Relaxed structures from a DFT study of B on Ta's site in SrBi2Ta2O9 (Cmc21)

They can include metastable forms and reference structures, such as a clean host or a free molecule. Learned potentials proposed many of the starting structures, and made any amorphous part.

A periodic cell (BBi16O72Sr8Ta15, charge +3, atomic moments summing to 0.9 μB), relaxed in r2SCAN with forces of up to 0.58 eV/Å left:
112
Lattice="0 0 -11.1166 0 11.1055 -5.5583 12.5713 -2.7764 0" pbc="T T T"
O 10.496 8.379 -15.499
O 1.721 8.42 -15.391
O 6.303 8.449 -15.105
O 8.659 4.517 -14.178
O 3.967 7.318 -14.113
Ta 10.504 4.187 -14.045
O 0.055 6.74 -14.047
Ta 2.096 7.026 -13.963
Sr 12.562 7.02 -14.044
Bi 5.031 4.064 -13.547
Bi 7.53 6.808 -13.542
Bi 5.015 9.543 -13.529
O 10.517 2.748 -12.716
O 10.903 5.53 -12.665
O 10.605 8.303 -12.747
O 1.773 8.442 -12.671
O 1.687 2.733 -12.626
O 2.101 5.547 -12.65
O 6.304 2.705 -12.359
O 6.295 5.477 -12.337
O 6.301 8.261 -12.338
Sr 12.357 -1.391 -11.475
O 3.951 3.793 -11.414
O 0.112 10.004 -11.355
O 8.572 1.103 -11.301
Ta 10.412 1.397 -11.253
O 0.024 4.319 -11.256
O 8.658 6.577 -11.338
Ta 10.49 6.918 -11.276
O 3.963 9.341 -11.306
Ta 2.102 4.133 -11.242
Sr 12.57 4.105 -11.234
Ta 2.099 9.646 -11.093
Bi 5.062 1.565 -10.961
Bi 7.475 -1.186 -10.783
Bi 5.001 7.142 -10.752
Bi 7.515 4.34 -10.739
O 1.996 0.213 -9.953
O 10.519 2.851 -9.954
O 10.495 8.382 -9.967
O 10.799 0.016 -9.894
O 1.816 2.621 -9.85
O 2.118 5.518 -9.873
O 10.954 5.603 -9.889
O 1.723 8.348 -9.819
O 6.208 0.128 -9.577
O 6.198 2.857 -9.556
O 6.296 8.426 -9.565
O 6.246 5.635 -9.517
B 1.396 1.356 -9.429
O 0.191 1.235 -8.748
O 8.649 4.552 -8.582
O 3.953 7.327 -8.58
Ta 10.378 -1.355 -8.504
O 8.57 -1.083 -8.514
Sr 0.042 4.106 -8.502
Ta 10.486 4.191 -8.482
O 0.07 6.693 -8.484
Ta 2.11 6.886 -8.383
Sr 12.561 6.964 -8.413
Bi 7.449 1.3 -8.033
Bi 5.064 4.173 -7.977
Bi 7.545 6.849 -7.985
Bi 5.015 9.56 -8.004
O 2.389 0.224 -7.171
O 10.524 2.739 -7.175
O 2.235 5.401 -7.162
O 10.454 8.31 -7.169
O 10.893 -0.045 -7.135
O 2.898 1.446 -7.065
O 10.879 5.532 -7.101
O 1.769 8.264 -7.023
O 1.892 2.424 -6.901
O 6.222 -0.034 -6.799
O 6.24 2.719 -6.826
O 6.261 5.527 -6.798
O 6.307 8.309 -6.774
O 0.142 4.285 -5.879
O 8.636 1.065 -5.786
O 8.615 6.573 -5.791
O 0.002 9.964 -5.779
Ta 10.462 1.372 -5.74
O 3.996 3.801 -5.695
Sr 12.565 4.15 -5.673
Ta 10.466 6.925 -5.701
O 3.946 9.431 -5.715
Ta 2.089 9.742 -5.673
Sr 12.516 -1.391 -5.629
Ta 2.158 4.222 -5.549
Bi 7.494 -1.194 -5.243
Bi 7.573 4.39 -5.181
Bi 5.01 7.168 -5.161
Bi 5.056 1.633 -5.142
O 2.142 0.12 -4.427
O 10.62 2.805 -4.399
O 2.131 5.664 -4.35
O 10.867 0.036 -4.347
O 10.897 5.589 -4.326
O 1.727 2.851 -4.243
O 6.262 0.096 -3.988
O 6.36 2.891 -3.967
O 6.279 5.683 -4.01
O 12.561 -1.6 -2.954
Ta 10.41 -1.363 -2.968
O 8.571 -1.029 -3.039
Ta 2.119 1.424 -2.88
Sr 12.531 1.408 -2.877
O 3.971 1.791 -2.938
Bi 7.542 1.244 -2.48
O 2.114 -0.084 -1.645
O 10.76 0.019 -1.585
O 6.225 -0.004 -1.224

A periodic cell (BBi16O72Sr8Ta15, charge +3, atomic moments summing to 0.9 μB), relaxed in r2SCAN with forces of up to 0.58 eV/Å left:
112
Lattice="0 0 -11.1166 0 11.1055 -5.5583 12.5713 -2.7764 0" pbc="T T T"
O 10.507 8.331 -15.458
O 1.673 8.351 -15.426
O 6.332 8.425 -15.099
O 8.594 4.368 -14.12
O 0.024 6.714 -14.071
O 3.959 7.39 -14.12
Ta 10.442 4.093 -14.01
Sr 12.355 6.732 -13.998
Ta 2.102 7.059 -14.024
Bi 5.066 4.027 -13.576
Bi 7.519 6.807 -13.514
Bi 5.03 9.565 -13.539
O 2.177 5.516 -12.752
O 10.574 2.646 -12.682
O 10.452 8.219 -12.722
O 1.753 2.75 -12.601
O 10.781 5.432 -12.614
O 1.686 8.282 -12.617
O 6.325 2.685 -12.365
O 6.268 5.468 -12.332
O 6.31 8.263 -12.339
O 3.938 9.354 -11.371
O 8.657 1.005 -11.286
O 3.982 3.756 -11.331
Ta 2.18 4.292 -11.33
O 8.593 6.541 -11.271
O 12.557 7.144 -11.314
Ta 10.481 1.316 -11.216
Sr 0.072 1.364 -11.16
Sr 12.549 4.149 -11.201
O 0.143 4.303 -11.157
Ta 10.448 6.914 -11.212
Ta 2.084 9.729 -11.247
Bi 5.103 1.543 -10.962
Bi 7.524 -1.215 -10.79
Bi 7.523 4.388 -10.748
Bi 5.009 7.18 -10.735
O 2.235 5.668 -9.955
O 10.551 2.77 -9.894
O 10.867 5.552 -9.851
O 1.73 8.402 -9.874
O 10.474 8.353 -9.917
O 10.921 -0.058 -9.833
O 2.056 -0.011 -9.715
O 6.264 0.113 -9.587
O 1.821 2.93 -9.599
O 6.312 8.464 -9.556
O 6.22 2.824 -9.544
O 6.251 5.652 -9.513
O 3.982 7.419 -8.551
Ta 10.385 -1.415 -8.455
O 8.594 -1.079 -8.514
B 1.512 0.356 -8.489
O 0.229 0.92 -8.476
Sr 12.472 1.476 -8.47
O 2.584 2.666 -8.47
Ta 10.45 4.178 -8.453
O 8.612 4.499 -8.536
O 0.069 6.743 -8.505
Ta 2.119 6.998 -8.453
Sr 0 9.727 -8.445
Bi 7.483 1.299 -8.043
Bi 5.116 4.171 -7.975
Bi 7.567 6.852 -7.961
Bi 5.021 9.556 -8.007
O 1.786 2.871 -7.372
O 2.064 -0.085 -7.301
O 10.466 8.257 -7.164
O 10.927 -0.1 -7.104
O 10.544 2.709 -7.138
O 2.211 5.548 -7.149
O 10.868 5.504 -7.082
O 1.749 8.342 -7.053
O 6.266 -0.037 -6.793
O 6.28 2.717 -6.82
O 6.281 5.531 -6.775
O 6.319 8.307 -6.773
O 3.969 3.778 -5.85
O 8.658 1.006 -5.761
O 0.136 4.314 -5.835
O 8.604 6.601 -5.799
Ta 10.485 1.318 -5.699
Sr 0.066 1.351 -5.736
Sr 12.544 4.145 -5.694
Ta 10.467 6.919 -5.692
O 12.565 7.156 -5.713
O 3.953 9.385 -5.712
Ta 2.102 9.724 -5.664
Ta 2.155 4.268 -5.618
Bi 7.556 -1.179 -5.234
Bi 5.033 1.58 -5.189
Bi 7.57 4.361 -5.171
Bi 5.032 7.168 -5.173
O 2.121 0.076 -4.404
O 10.579 2.725 -4.355
O 10.947 -0.009 -4.333
O 1.779 2.804 -4.349
O 10.775 5.497 -4.325
O 2.184 5.63 -4.349
O 6.295 0.113 -4.006
O 6.32 2.874 -4.012
O 6.275 5.651 -3.984
O 8.671 -0.955 -3.003
O 0.041 1.155 -2.956
O 3.979 1.747 -2.974
Ta 10.513 -1.377 -2.9
Ta 2.118 1.426 -2.89
Sr 0.006 4.159 -2.896
Bi 7.588 1.212 -2.498
O 10.933 -0.061 -1.492
O 2.119 0.007 -1.509
O 6.282 -0.021 -1.221

A periodic cell (BBi16O72Sr8Ta15, charge +2), relaxed in r2SCAN with forces of up to 0.51 eV/Å left:
112
Lattice="0 0 -11.1166 0 11.1055 -5.5583 12.5713 -2.7764 0" pbc="T T T"
O 10.482 8.344 -15.472
O 1.697 8.348 -15.416
O 6.334 8.423 -15.099
O 8.599 4.399 -14.118
O 0.027 6.714 -14.065
O 3.968 7.362 -14.119
Ta 10.448 4.109 -14.009
Sr 12.404 6.74 -13.998
Ta 2.112 7.005 -14.017
Bi 5.061 4.022 -13.58
Bi 7.531 6.795 -13.512
Bi 5.031 9.557 -13.529
O 10.555 2.652 -12.69
O 2.172 5.519 -12.697
O 10.436 8.219 -12.727
O 1.759 2.768 -12.601
O 10.801 5.439 -12.613
O 1.705 8.284 -12.624
O 6.318 2.686 -12.364
O 6.27 5.461 -12.334
O 6.311 8.252 -12.339
O 3.942 9.37 -11.374
O 8.662 1.003 -11.29
O 3.982 3.75 -11.287
Ta 2.176 4.249 -11.254
O 8.602 6.532 -11.279
O 12.555 7.157 -11.323
Ta 2.083 9.739 -11.262
Ta 10.495 1.327 -11.216
O 0.116 4.329 -11.169
Sr 0.005 6.927 -11.201
Ta 10.459 6.921 -11.215
Sr 0.104 1.387 -11.128
Bi 5.105 1.544 -10.951
Bi 7.534 -1.211 -10.775
Bi 7.528 4.387 -10.747
Bi 5.009 7.182 -10.726
O 10.543 2.784 -9.896
O 2.238 5.701 -9.941
O 1.727 8.428 -9.872
O 10.468 8.361 -9.921
O 10.917 -0.046 -9.833
O 10.879 5.562 -9.85
O 2.046 0.009 -9.715
O 6.269 0.113 -9.579
O 1.729 2.943 -9.625
O 6.315 8.468 -9.554
O 6.233 2.82 -9.542
O 6.25 5.652 -9.52
O 3.989 7.439 -8.554
Ta 10.406 -1.412 -8.454
O 8.606 -1.07 -8.526
B 1.522 0.442 -8.485
O 0.189 0.907 -8.476
Sr 12.488 1.468 -8.464
Ta 10.462 4.187 -8.451
O 8.621 4.521 -8.536
O 0.071 6.75 -8.496
O 2.454 2.459 -8.45
Ta 2.124 7.01 -8.447
Sr 0.013 9.733 -8.439
Bi 7.484 1.294 -8.037
Bi 5.074 4.143 -7.987
Bi 7.566 6.832 -7.954
Bi 5.029 9.556 -8.007
O 2.052 -0.058 -7.293
O 1.677 2.904 -7.301
O 10.457 8.252 -7.171
O 10.914 -0.093 -7.099
O 10.524 2.713 -7.142
O 10.881 5.506 -7.077
O 2.233 5.612 -7.11
O 1.75 8.377 -7.055
O 6.273 -0.05 -6.793
O 6.265 2.703 -6.824
O 6.269 5.511 -6.783
O 6.317 8.3 -6.771
Sr 0.098 1.378 -5.773
O 3.961 3.746 -5.832
O 0.104 4.343 -5.817
O 8.61 6.58 -5.8
O 8.659 1.002 -5.744
Ta 10.495 1.33 -5.691
Ta 2.145 4.226 -5.668
Sr 0.003 6.927 -5.686
Ta 10.478 6.925 -5.689
O 12.561 7.165 -5.702
O 3.96 9.394 -5.697
Ta 2.107 9.734 -5.641
Bi 7.567 -1.168 -5.223
Bi 5.022 1.583 -5.191
Bi 7.565 4.368 -5.181
Bi 5.024 7.172 -5.169
O 2.123 0.084 -4.398
O 10.561 2.743 -4.354
O 10.953 -0.001 -4.327
O 1.762 2.813 -4.333
O 10.793 5.51 -4.319
O 2.165 5.605 -4.349
O 6.304 0.12 -3.999
O 6.308 2.883 -4.013
O 6.269 5.648 -3.986
O 8.678 -0.941 -3.001
O 3.978 1.756 -2.977
Ta 10.527 -1.372 -2.898
O 0.037 1.154 -2.944
Ta 2.115 1.432 -2.887
Sr 0.029 4.167 -2.889
Bi 7.595 1.206 -2.479
O 10.936 -0.057 -1.489
O 2.123 0.024 -1.495
O 6.288 -0.022 -1.211

A periodic cell (BBi16O72Sr8Ta15), relaxed in r2SCAN with forces of up to 0.25 eV/Å left:
112
Lattice="0 0 -11.1166 0 11.1055 -5.5583 12.5713 -2.7764 0" pbc="T T T"
O 10.642 8.385 -15.481
O 6.342 8.405 -15.102
O 8.659 4.533 -14.1
O 0.023 6.65 -14.056
Ta 2.109 6.95 -14.084
O 3.973 7.321 -14.147
Sr 0.126 9.815 -14.057
Ta 10.534 4.174 -13.99
Bi 5.053 4.001 -13.558
Bi 7.567 6.764 -13.502
Bi 5.027 9.527 -13.528
O 10.543 2.642 -12.739
O 2.153 5.472 -12.737
O 10.487 8.226 -12.738
O 1.741 8.352 -12.72
O 1.725 2.691 -12.576
O 10.899 5.478 -12.606
O 6.307 2.654 -12.351
O 6.278 5.459 -12.315
O 6.308 8.235 -12.33
O 3.949 9.416 -11.417
O 8.669 0.971 -11.322
O 3.986 3.728 -11.347
Ta 2.159 4.185 -11.268
O 8.637 6.512 -11.313
Ta 2.097 9.81 -11.321
O 0.011 9.946 -11.293
Ta 10.508 1.339 -11.218
O 0.098 4.348 -11.186
Sr 0.067 6.947 -11.23
Ta 10.492 6.916 -11.228
Sr 0.195 1.335 -11.041
Bi 5.075 1.54 -10.906
Bi 7.56 -1.215 -10.742
Bi 7.543 4.347 -10.709
Bi 5.045 7.122 -10.731
O 1.906 -0.238 -9.972
O 10.462 2.817 -9.973
O 2.23 5.673 -10.013
O 1.781 8.407 -9.912
O 10.457 8.392 -9.946
O 10.923 0.015 -9.808
O 10.888 5.582 -9.85
O 1.797 2.883 -9.714
O 6.283 0.108 -9.567
O 6.326 8.428 -9.565
O 6.216 2.831 -9.539
O 6.262 5.633 -9.516
O 2.573 1.916 -8.921
O 8.662 -1.068 -8.556
O 8.628 4.507 -8.582
O 0.021 6.666 -8.6
Ta 10.495 4.148 -8.468
Ta 2.124 6.95 -8.496
O 3.992 7.322 -8.511
Sr 0.04 9.69 -8.468
Ta 10.494 -1.369 -8.42
Sr 0.023 4.127 -8.389
O 0.164 1.251 -8.335
Bi 7.522 1.25 -7.981
Bi 5.059 4.104 -7.951
Bi 5.051 9.493 -7.963
Bi 7.638 6.765 -7.904
B 1.577 1.44 -7.841
O 10.486 2.664 -7.196
O 2.107 5.424 -7.217
O 10.341 8.204 -7.187
O 2.027 0.203 -7.145
O 10.841 5.444 -7.07
O 1.664 8.219 -7.129
O 10.831 -0.076 -7.013
O 1.565 2.613 -6.918
O 6.284 -0.098 -6.791
O 6.234 2.644 -6.825
O 6.318 5.437 -6.775
O 6.367 8.234 -6.77
O 12.525 7.116 -5.899
O 3.94 3.742 -5.787
O 8.654 6.516 -5.751
O 4.025 9.275 -5.768
O 8.599 1.036 -5.746
O 12.548 1.627 -5.692
Ta 2.077 4.08 -5.707
Sr 0.001 6.891 -5.7
Ta 10.554 6.918 -5.666
Ta 2.15 9.653 -5.717
Ta 10.46 1.378 -5.643
Sr 12.503 -1.411 -5.544
Bi 7.56 -1.195 -5.204
Bi 5.022 1.578 -5.17
Bi 5.049 7.13 -5.172
Bi 7.634 4.356 -5.118
O 2.125 0.076 -4.382
O 10.432 2.871 -4.402
O 2.138 5.54 -4.379
O 1.678 8.212 -4.401
O 10.922 5.582 -4.272
O 10.844 0.06 -4.239
O 1.702 2.814 -4.226
O 6.293 0.093 -3.992
O 6.324 2.866 -3.99
O 6.31 5.631 -3.968
O 8.632 -0.977 -2.953
O 3.973 1.776 -2.967
O 12.567 -1.67 -2.932
Ta 2.121 1.391 -2.882
Sr 0.031 4.141 -2.865
Ta 10.486 -1.397 -2.836
Bi 7.582 1.172 -2.451
O 2.18 -0.119 -1.642
O 10.941 -0.109 -1.449
O 6.274 -0.063 -1.199

A periodic cell (BBi16O72Sr8Ta15, charge -1, atomic moments summing to 0.9 μB), relaxed in r2SCAN with forces of up to 0.78 eV/Å left:
112
Lattice="0 0 -11.1166 0 11.1055 -5.5583 12.5713 -2.7764 0" pbc="T T T"
O 10.242 8.458 -15.608
O 1.653 8.354 -15.438
O 6.337 8.411 -15.102
O 12.51 3.944 -14.066
O 8.595 4.572 -14.114
O 3.946 7.326 -14.131
Ta 10.465 4.177 -14.007
Ta 2.1 6.925 -14.039
Sr 0.013 9.739 -14.011
Bi 5.017 3.977 -13.521
Bi 7.557 6.74 -13.503
Bi 5.086 9.526 -13.515
O 10.388 2.649 -12.822
O 10.188 8.175 -12.784
O 2.089 5.507 -12.747
O 1.675 2.744 -12.637
O 10.84 5.488 -12.603
O 1.676 8.293 -12.645
O 6.281 2.657 -12.303
O 6.268 5.44 -12.315
O 6.324 8.222 -12.301
O 8.622 0.981 -11.36
O 3.97 3.698 -11.353
O 12.564 7.268 -11.416
O 12.53 1.682 -11.34
O 3.943 9.315 -11.328
Ta 2.095 9.714 -11.284
Ta 10.494 1.382 -11.219
Ta 2.11 4.117 -11.203
O 8.605 6.472 -11.235
Sr 0.015 6.942 -11.234
Ta 10.45 6.942 -11.231
Sr 0.084 1.418 -11.03
Bi 7.614 -1.184 -10.693
Bi 5.053 1.547 -10.728
Bi 7.531 4.363 -10.706
Bi 5.006 7.153 -10.73
O 10.415 2.926 -10.042
O 2.177 5.691 -9.995
O 10.444 8.444 -10.011
O 1.654 2.929 -9.895
O 1.67 8.441 -9.879
O 2.091 -0.061 -9.78
O 10.819 0.105 -9.813
O 10.931 5.639 -9.841
O 6.268 0.112 -9.57
O 6.215 2.86 -9.497
O 6.219 5.626 -9.504
O 6.3 8.437 -9.547
O 3.805 1.177 -8.684
O 8.514 -0.916 -8.602
B 2.698 0.398 -8.595
O 8.64 4.582 -8.571
O 0.017 6.657 -8.556
O 3.923 7.391 -8.574
O 12.289 -1.718 -8.508
Ta 10.489 4.177 -8.466
Ta 2.079 6.944 -8.479
Ta 10.427 -1.41 -8.421
Sr 0.077 4.038 -8.386
Sr 12.555 6.984 -8.436
Bi 7.556 6.792 -7.964
Bi 5.026 9.552 -7.971
Bi 7.584 1.203 -7.931
Bi 5.044 4.065 -7.909
O 2.273 -0.132 -7.373
O 10.418 2.664 -7.253
O 10.432 8.189 -7.27
O 10.907 5.476 -7.068
O 2.16 5.566 -7.144
O 1.656 8.332 -7.09
O 10.769 -0.089 -7.019
O 1.697 2.85 -6.975
O 6.276 -0.088 -6.765
O 6.267 2.686 -6.756
O 6.268 5.461 -6.784
O 6.28 8.23 -6.788
O 8.585 1.03 -5.762
Sr 0.092 1.44 -5.773
O 8.606 6.508 -5.843
O 3.922 9.352 -5.753
Ta 10.473 1.398 -5.671
O 12.494 1.661 -5.731
O 4.023 3.851 -5.663
Ta 2.149 4.107 -5.715
Ta 10.449 6.953 -5.683
O 12.535 7.246 -5.706
Ta 2.071 9.675 -5.691
Sr 12.569 4.14 -5.645
Bi 7.565 -1.175 -5.167
Bi 5.027 1.582 -5.163
Bi 5.039 7.123 -5.164
Bi 7.568 4.332 -5.147
O 2.113 0.111 -4.458
O 10.383 2.929 -4.465
O 2.013 5.659 -4.386
O 10.846 0.096 -4.26
O 10.838 5.649 -4.284
O 1.702 2.866 -4.246
O 6.266 0.091 -3.978
O 6.311 2.865 -3.956
O 6.282 5.656 -3.993
O 12.568 -1.631 -3.013
O 8.63 -0.985 -2.975
O 3.934 1.771 -2.984
Ta 10.5 -1.359 -2.89
Ta 2.07 1.427 -2.904
Sr 0.017 4.194 -2.874
Bi 7.566 1.195 -2.372
O 2.088 -0.02 -1.558
O 10.903 -0.102 -1.469
O 6.221 -0.054 -1.189

A periodic cell (BBi16O72Sr8Ta15, charge -2), relaxed in r2SCAN with forces of up to 0.36 eV/Å left:
112
Lattice="0 0 -11.1166 0 11.1055 -5.5583 12.5713 -2.7764 0" pbc="T T T"
O 10.29 8.425 -15.573
O 1.727 8.392 -15.383
O 6.279 8.439 -15.102
O 8.675 4.528 -14.1
O 0.04 6.645 -14.122
O 3.962 7.294 -14.098
Ta 10.533 4.184 -14.015
Ta 2.104 6.965 -14.028
Sr 0.152 9.82 -13.975
Bi 5.029 3.991 -13.533
Bi 7.574 6.749 -13.47
Bi 4.995 9.537 -13.485
O 10.543 2.672 -12.762
O 2.144 5.361 -12.835
O 10.221 8.175 -12.772
O 1.724 2.64 -12.561
O 10.934 5.48 -12.629
O 1.705 8.131 -12.559
O 6.236 2.671 -12.317
O 6.29 5.432 -12.313
O 6.319 8.23 -12.322
O 8.602 1.049 -11.346
O 3.955 3.783 -11.302
Ta 2.107 4.207 -11.263
O 8.641 6.435 -11.32
O 12.525 7.206 -11.323
O 4.001 9.255 -11.28
Ta 2.153 9.735 -11.293
Ta 10.451 1.348 -11.237
Sr 12.555 4.138 -11.18
O 0.048 4.338 -11.244
Ta 10.496 6.928 -11.234
Sr 0.139 1.41 -10.962
Bi 7.49 -1.168 -10.691
Bi 7.545 4.327 -10.73
Bi 5.045 7.139 -10.719
Bi 4.83 1.633 -10.63
O 2.229 0.129 -10.197
O 2.163 5.706 -10.066
O 10.456 2.845 -9.99
O 10.427 8.4 -9.986
O 10.786 0.062 -9.837
O 10.879 5.587 -9.835
O 1.616 8.372 -9.826
O 1.819 2.95 -9.651
O 6.162 0.131 -9.514
O 6.246 2.882 -9.52
O 6.319 5.656 -9.519
O 6.339 8.423 -9.538
O 8.507 -0.921 -8.574
O 3.794 2.096 -8.562
O 12.557 3.83 -8.55
O 3.954 7.332 -8.562
O 12.3 -1.66 -8.486
B 2.491 2.526 -8.495
O 8.636 4.529 -8.537
Ta 2.085 7.003 -8.483
Ta 10.395 -1.424 -8.431
Sr 12.498 1.345 -8.418
Ta 10.49 4.164 -8.445
Sr 0.012 9.739 -8.441
Bi 7.499 1.208 -7.99
Bi 5.089 4.088 -7.956
Bi 7.611 6.785 -7.951
Bi 5.026 9.532 -7.947
O 1.863 2.78 -7.277
O 2.123 -0.317 -7.217
O 10.444 2.654 -7.199
O 2.143 5.459 -7.249
O 10.455 8.189 -7.247
O 10.923 5.462 -7.063
O 1.631 8.231 -7.079
O 10.755 -0.093 -7.025
O 6.233 -0.068 -6.757
O 6.294 2.718 -6.755
O 6.331 8.219 -6.776
O 6.348 5.496 -6.733
Sr 0.187 1.388 -5.891
O 0.028 4.341 -5.824
O 8.675 6.486 -5.803
O 3.977 9.243 -5.831
O 8.591 1.046 -5.705
Ta 10.445 1.352 -5.666
O 3.985 3.832 -5.74
Ta 2.132 4.184 -5.719
Sr 0.02 6.904 -5.659
Ta 10.512 6.946 -5.671
Ta 2.139 9.75 -5.673
O 0.002 10.013 -5.73
Bi 7.538 -1.173 -5.159
Bi 5.004 1.607 -5.202
Bi 7.581 4.347 -5.173
Bi 5.063 7.111 -5.196
O 2.146 0.106 -4.465
O 2.125 5.647 -4.475
O 1.723 2.821 -4.358
O 10.508 2.858 -4.427
O 10.897 0.053 -4.282
O 10.929 5.617 -4.281
O 6.242 0.112 -3.995
O 6.295 2.878 -3.977
O 6.315 5.643 -3.972
O 8.657 -1.002 -3.017
O 0.021 1.148 -3.011
O 3.934 1.808 -3.016
Ta 10.508 -1.383 -2.904
Ta 2.089 1.372 -2.914
Sr 0.021 4.123 -2.886
Bi 7.471 1.237 -2.385
O 2.164 -0.193 -1.784
O 10.9 -0.092 -1.484
O 6.236 -0.099 -1.217
